H4FeNBr3 (P63): theory against experiment

Lattice constant a. Experiment gives 7.398 Å (295 K, powder neutron diffraction). Calculations give 7.51 Å with DFT (r2SCAN).

Lattice constant c. Experiment gives 6.331 Å (295 K, powder neutron diffraction). Calculations give 6.27 Å with DFT (r2SCAN).